Within DFT-HSE06, tetragonal NbLuBa$_2$O$_6$ [I4/m] is found to have a formation energy of -3.2 eV atom⁻¹.
tetragonal AuBa$_2$P [I4$_1$/amd] was studied in DFT-r2SCAN, where its formation energy equals -1.0 eV atom⁻¹.
trigonal Ca$_6$Na$_2$O$_7$ [P$\bar{3}$m1] was studied in DFT-r2SCAN, where its formation energy equals -2.8 eV atom⁻¹.
Within DFT-PBE, orthorhombic ReRb$_2$N$_3$ [Cmcm] is found to have a formation energy of -0.3 eV atom⁻¹.
Within r²SCANh, cubic Cu$_3$Li$_5$Se$_4$ [P$\bar{4}$3m] is found to have a formation energy of -1.0 eV atom⁻¹.
Within r²SCAN+rVV10, tetragonal NpOCl$_4$ [I4/m] is found to have a formation energy of -1.9 eV atom⁻¹.
PbHfF6 [Cmme] was studied in r²SCAN+rVV10, where its formation energy equals -3.6 eV atom⁻¹.
Within DFT-r2SCAN, rhombohedral ReTlF$_6$ [R$\bar{3}$m] is found to have a formation energy of -2.3 eV atom⁻¹.
C4OS5 [P21] was studied in r²SCAN+D4, where its formation energy equals 0.1 eV atom⁻¹.
cubic WNb [Pm$\bar{3}$m] was studied in DFT-r2SCAN, where its formation energy equals 0.0 eV atom⁻¹.
rhombohedral MoFe$_3$Li$_4$O$_8$ [R$\bar{3}$m] was studied in r²SCAN+U, where its formation energy equals -2.0 eV atom⁻¹.
Sb2SeS2 [P21] was studied in r²SCAN+rVV10, where its formation energy equals -0.3 eV atom⁻¹.
Within r²SCAN+rVV10, trigonal Bi$_2$Te [P$\bar{3}$m1] is found to have a formation energy of -0.2 eV atom⁻¹.
InI2Br [C2/m] was studied in r²SCAN+rVV10, where its formation energy equals -0.7 eV atom⁻¹.
Within r²SCAN+rVV10, triclinic Ga$_2$BaSiTe$_6$ [P1] is found to have a formation energy of -0.7 eV atom⁻¹.
hexagonal Pt$_3$Sc [P6$_3$/mmc] was studied in DFT-PBE, where its formation energy equals -1.0 eV atom⁻¹. Experimentally, Pt3Sc (Pm-3m) has a formation enthalpy of -380 kJ/mol, or -0.98 eV/atom.